Simulation summary

MoSeTe [P-6m2] / PBE+D3(BJ) / bulk modulus B$_0$: 51 GPa
CdGa2Se4 [I-4], on the lattice of CdGa2S4 / MACE-MPA-0 (machine-learned potential) / bulk modulus B$_0$: 63 GPa; vs observed: unstrained CdGa2Se4 (I-4): bulk modulus 41.5 GPa (experimental value quoted from Grzechnik et al.)
orthorhombic Cu$_3$Co intermetallic [#44] / MACE-MPA-0 (machine-learned potential) / bulk modulus B$_0$: 145 GPa
Ge3Si3N8 [R3] / PBEsol / bulk modulus B$_0$: 229 GPa